DFT results

* Hf5C2N3 (R-3m): r²SCAN formation energy -1.7 eV per atom
* Tl2Ga2SSe3 (P3m1): PBE+D3(BJ) shear modulus (Hill average) 15.11 GPa, Young's modulus (Hill average) 38.37 GPa, elastic constant C11 67.46 GPa, elastic constant C12 19.67 GPa, elastic constant C13 12.01 GPa, elastic constant C33 38.88 GPa
* ordered InSe0.5S0.5, two-dimensional (2D) nanosheet: PBE+D3 mean electron effective mass 0.21 electron masses
* Cu2InGaO4 (P-3m1), +2.4% biaxial strain in the (0001) plane, other dimensions held: PBE+U theoretical band gap 0.2 eV
* Cd2WMoO8 (cadmium tungsten molybdenum oxide) (P2), +2.4% axial strain along [001] at fixed cross-section: PBE+rVV10L theoretical band gap 2.4 eV
* ordered AlP0.2As0.8 (R3m), (0001) in-plane biaxial strain of +0.5%: PET-OMat-S (machine-learned potential) energy relative to the unstrained cell 0.565 meV/atom, mean in-plane stress, positive in tension 0.781 GPa
* molybdenum diphosphide (MoP2) (C2/m), (001) in-plane biaxial strain of +1.5%: GGA-PBE longest distance from P to its first shell of neighbours 2.778 Å, strain normal to the (001) plane -0.936 %
* ordered PtSi0.5Ge0.5 (Pmc2_1), uniaxial strain ε = +1.5% along [100]: GGA-PBE density of states within about 0.2 eV of the Fermi level 0.245 states/eV per atom, energy relative to the unstrained cell 1.298 meV/atom, uniaxial stress, positive in tension 1.884 GPa
* Ta2NS (Amm2): GGA-PBEsol longest distance from N to its first shell of neighbours 2.291 Å
* NaCu7O4 (sodium copper oxide) (C2/m): PBE+D4 theoretical smallest direct gap 0.716 eV
* hcp hafnium (P6_3/mmc): GGA-PBEsol density of states within about 0.2 eV of the Fermi level 0.795 states/eV per atom, mean Fermi velocity 3.948 10⁵ m/s
* MgCdAlGa3S8 (R3m): PBE+D3(BJ) (remark: doubtful: it includes the strain energy of another functional's geometry) formation energy -0.9 eV per atom
* intermetallic Ag3In4 (I4/mmm), (001) in-plane biaxial strain of -1.5%: LDA lattice constant a 3.033 Å, lattice constant c 29.84 Å, density 9.473 g/cm³, mean distance to the nearest neighbour 2.964 Å, shortest distance from Ag to its first shell of neighbours 2.954 Å, longest distance from Ag to its first shell of neighbours 3.033 Å
* Ba2ZrRuO6 (barium zirconium ruthenium oxide) (P4/mmm): SevenNet-l3i5 (machine-learned potential) (remark: without LO-TO splitting) highest zone-center phonon frequency 678 cm⁻¹
* indium tantalate (InTaO4) (P-4m2): SevenNet-0 (machine-learned potential) volume 12 Å³ per atom [expt.: InTaO4 (P2/c): volume = 11.98 Å³/atom (diffraction)]
* Ta2WMo2 (C2/m), +1.5% biaxial strain in the (001) plane: PET-MAD-S 1.6 (machine-learned potential) volume 17 Å³ per atom